Calculated properties

Q: What does RPBE+D3(BJ) give for a sheet of BiInSe3 (space group R3m) (2 layers)?
A: The calculated band gap is 0.9 eV.
When BiInSe3 (alloy, R-3m) is measured, the band gap is 0.85 eV (film, optical).

Task: estimate the DFT-PBEsol result for cubic ruthenium germanide RuGe(110) (space group Pm-3m) (8.5-Å-thick slab).
Answer: work function 5.0 eV

Q: What does PET-OMat-S (machine-learned potential) give for AuCu3Sn4 (space group C2/m)?
A: The formation energy is -0.1 eV/atom.

Task: estimate the DFT-PBE result for cubic Be-Li compound Be2Li (space group Fd-3m).
Answer: lattice constant a 6.271 Å

Task: estimate the DFT-HSE06 result for Sc2GaAlO6 (space group R3) (remark: doubtful: it includes the strain energy of another functional's geometry).
Answer: energy of mixing from Sc3AlO6 and Ga3AlO6 in the R3 structure 6.359 meV/atom

Q: What does DFT-PBEsol give for trigonal CaZn2AsSb (space group P3m1)?
A: The density of states within about 0.4 eV of the Fermi level is 0.059 states/eV per atom.

Q: What does PBE+D3(BJ) give for a Br_S center in rhombohedral MoSSe (space group R3m) (ε_biaxial = -3%, strain plane (0001) in the ordered-cell basis, doping level 1/12)?
A: The substitution energy is 1.5 eV.

Task: estimate the DFT-HSE06 result for 2H-AlP(11-20) (7.8-Å-thick slab).
Answer: calculated smallest direct gap 2.670 eV
Experimentally, bulk AlP (F-43m) has a smallest direct gap of 3.6 eV (298 K).

Task: estimate the DFT-PBEsol result for wolframite NiWO4(001) (4.9-Å-thick slab).
Answer: largest spin moment on one atom 1.458 μB

Q: What does HSE06@PBE give for monoclinic AgGaSSe (space group Cc)?
A: The calculated band gap is 1.6 eV.
In experiments on AgGaSSe (alloy, I-42d), the band gap is 2.33 eV (nanostructure, UV-vis absorption edge extrapolation).

Q: What does DFT-r2SCAN give for NiAs-type NiS?
A: The density of states within about 0.4 eV of the Fermi level is 0.674 states/eV per atom.

Q: What does vdW-DF give for monoclinic Pd-Ni compound PdNi2(001) (space group C2/c) (4.2-Å-thick slab) (remark: doubtful: it includes the strain energy of another functional's geometry)?
A: The surface energy is 1.5 J/m2.

Task: estimate the PET-OMAD-S+D3(BJ) (machine-learned potential) result for a neutral Va_S center (site 1 of 3) in monoclinic ordered MoS1.5Se0.5 (space group Pm) (36-atom cell, μi = μi(pure element)).
Answer: formation energy 3.5 eV

Task: estimate the DFT-r2SCAN result for monoclinic ordered Ta0.5Nb0.5P(010) (space group Pc) (14.1-Å-thick slab).
Answer: electron affinity 3.8 eV

Q: What does DFT-PBE give for monoclinic yttrium scandium nitride YSc4N5(100) (space group C2/m) (9.3-Å-thick slab) (remark: doubtful: it includes the strain energy of another functional's geometry)?
A: The surface energy is 2.9 J/m2.

Q: What does DFT (LDA) give for a two-dimensional structure of monoclinic ordered In0.5Ga0.5Se (space group Cm) (1L)?
A: The hole mass (harmonic mean over directions) is 3.625 m_e.

Q: What does WC give for wurtzite GaP?
A: The calculated band gap is 1.3 eV.
Experiment gives GaP (wurtzite, P63mc) a band gap of 2.13 eV (nanostructure, 4 K).

Task: estimate the BLYP result for skutterudite LaRu4P12.
Answer: density of states within about 0.4 eV of the Fermi level 0.236 states/eV per atom

Q: What does AM05 give for a Pb_In center (site 1 of 2) in trigonal ordered In0.5Ga0.25Al0.25Sb (space group P3m1) (ε_biaxial = -2.4%, strain plane (0001) in the ordered-cell basis, doping level 1/8) (remark: doubtful: it includes the strain energy of another functional's geometry)?
A: The substitution energy is 1.0 eV.

Task: estimate the LDA+SOC result for tetragonal YB2C2 (space group P4/mbm).
Answer: density of states within about 0.4 eV of the Fermi level 0.165 states/eV per atom

Q: What does PET-OMAD-S (machine-learned potential) give for HfZr (space group P-3m1)?
A: The formation energy is 0.0 eV/atom.

Task: estimate the DFT (LDA) result for an In_Ta center in hexagonal WTaS2Se2 (space group P-6m2) (1 in every 4 substituted).
Answer: density of states within about 0.4 eV of the Fermi level 0.286 states/eV per atom

Q: What does PBEsol+D3 give for CuPt-ordered GaP0.5As0.5(11-20) (4.0-Å-thick slab)?
A: The ionization energy is 5.4 eV.

Q: What does DFT-PBEsol give for the (11-20) surface of Cd2SeTe (space group P3m1) (4.5 Å film)?
A: The calculated band gap is 2.2 eV.